Simulation summary

[r2SCAN+D3(BJ)] 4Hc-TaSe2 (P6_3mc, #186), +0.5% (0001) biaxial strain: volume = 22.2 Å3/atom [observed: unstrained TaSe2 (P63mc): volume = 21.75 Å³/atom (diffraction)]
[r2SCAN] RuO2 (P42/mnm): single-crystal elastic constant C33 = 575.9 GPa, single-crystal elastic constant C44 = 121.8 GPa, ν (Hill average) = 0.337
[PBEsol] lithium molybdenum oxide (Li6MoO6) (R-3, #148): Hill shear modulus = 46.55 GPa, isotropic Young's modulus in the Voigt–Reuss–Hill (VRH) scheme = 115.3 GPa, single-crystal elastic constant C11 = 150.8 GPa, single-crystal elastic constant C12 = 46.47 GPa, single-crystal elastic constant C13 = 38.42 GPa
[PBEsol] CaBi2SnO6 (P-6m2): effective mass of electrons = 0.98 m₀
[r2SCAN] YRuIr intermetallic (Imma, #74), -3.6% (001) biaxial strain (remark: doubtful: the average over energy may be far from the value at the Fermi level itself, and can even change the other way): density of states within about 0.2 eV of the Fermi energy = 0.875 states/eV per atom
[HSE06] SrGeS2 (P4/mmm, #123) (remark: doubtful: it includes the strain energy of another functional's geometry): ΔHf = -1.11 eV per atom
[rVV10] Pt2RhCo4Ni (P4/mmm): single-crystal elastic constant C13 = 155.3 GPa, single-crystal elastic constant C33 = 288.4 GPa, single-crystal elastic constant C44 = 125.4 GPa, largest on-site spin moment = 1.856 Bohr magnetons, MCA energy (positive for easy-axis anisotropy) = 0.655 meV per atom, magnetocrystalline anisotropy energy per unit volume (positive values favor an easy axis) = 8.067 MJ/m³
[r2SCAN+D3(BJ)] zirconium tungsten tin sulfide (ZrWSnS6) (Cm, #8): ΔHf = -0.96 eV per atom
[r2SCAN+rVV10] C6H4ClN3 (P-1, #2), at 1 GPa: volume = 9.7 Å3/atom [observed: C6H4ClN3 (P-1) at ambient pressure: volume = 10.63 Å³/atom (100 K, diffraction)]
[PET-OMat-S (machine-learned potential)] LaNiSn2 intermetallic (Cmcm, #63), -0.8% (001) biaxial strain: volume = 23.6 Å3/atom
[LDA] TiPt2Al5 intermetallic (I4/mmm, #139), uniaxial strain ∥ [100]: +2.4%: density of states within about 0.2 eV of the Fermi energy = 0.313 states/eV per atom
[MACE-MPA-0 (machine-learned potential)] MoPt2Co (Cmcm): volume = 14.1 Å3/atom